DFT results

monoclinic PdSe6Cl2 (P21/c), substitutional As on the Se site (AsSe) (site 1 of 3), 1/24 substitution
functional: DD-r2SCANH
calculated largest energy gap near the Fermi level: 1.589 eV
calculated HOMO-LUMO gap: 1.589 eV
net spin magnetization integrated over the cell: 1 μ_B
largest single-site spin moment (m_max): 0.430 μ_B

triclinic In7As2Sb5 (P1), substitutional Ga on the In site (GaIn) (site 1 of 7), 1/14 substitution
functional: HSE06 hybrid DFT
calculated largest energy gap near the Fermi level: 0.259 eV
calculated HOMO-LUMO gap: 0.259 eV

tetragonal SnHgCuAgS4 (I-4)
functional: HSE06 hybrid DFT
calculated largest energy gap near the Fermi level: 0.746 eV
calculated HOMO-LUMO gap: 0.746 eV

hexagonal MgS (P63mc)
functional: HSE06@PBE
calculated largest energy gap near the Fermi level: 4.488 eV
calculated HOMO-LUMO gap: 4.488 eV

monoclinic wolframite NbScO4, substitutional Hf on the Nb site (HfNb), 1/4 substitution
functional: HSE06 hybrid DFT
calculated largest energy gap near the Fermi level: 4.519 eV
calculated HOMO-LUMO gap: 0.264 eV
net spin magnetization integrated over the cell: 1 μ_B
largest single-site spin moment (m_max): 0.222 μ_B
experimental value: NbScO4 (P2/c): optical gap 4.8 eV (from a fit with excitons, not a Tauc plot, at room temperature, by diffuse reflectance, on a powder)

monoclinic Bi4Si6O17Br (Pm)
functional: DFT-LDA
calculated largest energy gap near the Fermi level: 3.073 eV
calculated HOMO-LUMO gap: 0.000 eV

HfSiC2 (Pmc21), neutral Si-on-Hf antisite, 32-atom cell
functional: CAM-B3LYP
calculated largest energy gap near the Fermi level: 3.826 eV
calculated HOMO-LUMO gap: 3.826 eV

monoclinic Cu2SiS3
functional: DFT (PBEsol)
calculated largest energy gap near the Fermi level: 1.187 eV
calculated HOMO-LUMO gap: 1.187 eV
experimental value: band gap 2.56 eV (powder)

orthorhombic FeSi2 (Cmce)
functional: BEEF-vdW
calculated largest energy gap near the Fermi level: 0.664 eV
calculated HOMO-LUMO gap: 0.664 eV
experimental value: band gap 0.81 eV (beta (orthorhombic), single crystal, 70 K, optical transmission)

rhombohedral ZnGaInO4 (R3m)
functional: DFT-LDA
calculated largest energy gap near the Fermi level: 1.173 eV
calculated HOMO-LUMO gap: 1.173 eV
experimental value: ZnGaInO4 (R-3m): band gap 3.5 eV (single crystal)

tetragonal WBaO4, substitutional Ge on the W site (GeW), 1/4 substitution
functional: r2SCAN meta-GGA
calculated largest energy gap near the Fermi level: 4.015 eV
calculated HOMO-LUMO gap: 0.690 eV

rhombohedral Be2KBO3F2 (R32), substitutional Ba on the K site (BaK), 1/4 substitution
functional: DFT (PBEsol)
calculated largest energy gap near the Fermi level: 5.745 eV
calculated HOMO-LUMO gap: 0.000 eV
experimental value: undoped Be2KBO3F2 (R32): optical gap 8.45 eV (UV absorption edge)

monoclinic Pt3HfS2Se6 (Cm)
functional: PBE0
calculated largest energy gap near the Fermi level: 1.244 eV
calculated HOMO-LUMO gap: 1.244 eV

Ga8PAs6Sb (Pm), neutral Ga vacancy (site 3 of 8), 32-atom cell
functional: r2SCAN meta-GGA
calculated largest energy gap near the Fermi level: 0.498 eV
calculated HOMO-LUMO gap: 0.000 eV

pyrite-type GeN2 (Pa-3), substitutional Se on the N site (SeN), 1/16 substitution
functional: HSE06 hybrid DFT
calculated largest energy gap near the Fermi level: 2.172 eV
calculated HOMO-LUMO gap: 0.000 eV

VNbO4 (P2/c), S substituting for O (next to 2 Nb and 1 V), 1 in 16
functional: HSE06 hybrid DFT
calculated largest energy gap near the Fermi level: 2.446 eV
calculated HOMO-LUMO gap: 2.446 eV
net spin magnetization integrated over the cell: 8 μ_B
largest single-site spin moment (m_max): 1.705 μ_B

monoclinic Al2Ga4N5P (Cm), neutral Ga on the Al site (GaAl) (next to 4 N), 36-site supercell
functional: r2SCAN+D4
calculated largest energy gap near the Fermi level: 0.324 eV
calculated HOMO-LUMO gap: 0.324 eV

Cs2KInBr4 (P2/m)
functional: HSE06 hybrid DFT
calculated largest energy gap near the Fermi level: 3.667 eV
calculated HOMO-LUMO gap: 3.667 eV

monoclinic MoBa3O6 (P21/c), substitutional Cs on the Ba site (CsBa) (6-fold site), 1/12 substitution
functional: vdW-DF
calculated largest energy gap near the Fermi level: 1.750 eV
calculated HOMO-LUMO gap: 0.316 eV

monoclinic Sn3PbS4 (Pm)
functional: HSE06 hybrid DFT
calculated largest energy gap near the Fermi level: 0.952 eV
calculated HOMO-LUMO gap: 0.952 eV

BeAs2 (C2/c), Li substituting for Be (site 1 of 2), 12.5% Li
functional: r2SCAN meta-GGA
calculated largest energy gap near the Fermi level: 0.321 eV
calculated HOMO-LUMO gap: 0.000 eV

orthorhombic Al4PAs2Sb (Amm2), substitutional N on the As site (NAs), 1/12 substitution
functional: DFT-LDA
calculated largest energy gap near the Fermi level: 0.350 eV
calculated HOMO-LUMO gap: 0.350 eV

NaLi2AsO4 (Pmn21), P substituting for O (site 2 of 3), 1 in 16
functional: DD-PBE0
remark: doubtful
calculated largest energy gap near the Fermi level: 3.688 eV

thortveitite-type In2Ge2O7 (C2/m), substitutional Ta on the Ge site (TaGe), 1/8 substitution
functional: r2SCAN+rVV10
calculated largest energy gap near the Fermi level: 2.679 eV
calculated HOMO-LUMO gap: 0.000 eV
experimental value: undoped In2Ge2O7 (C2/m): band gap 4.43 eV